First-principles data

Task: estimate the r²SCAN result for tetragonal AlFeGaRh3 (space group I4/mmm).
Answer: formation enthalpy -0.72 eV/atom

Q: What does rev-vdW-DF2 give for NiB (space group I41/amd)?
A: The formation enthalpy is -0.23 eV/atom.
In the lab, NiB (Cmcm) shows a formation enthalpy of -46 kJ/mol (quoted from thermochemical reference data).

Q: What does WC give for orthorhombic AuLuOS (space group Cmme) (remark: doubtful: it includes the strain energy of another functional's geometry)?
A: The formation enthalpy is -1.93 eV/atom.

Task: estimate the HSE06 result for rhombohedral Au2InMg4 (space group R-3m) (remark: doubtful: it includes the strain energy of another functional's geometry).
Answer: formation enthalpy -0.39 eV/atom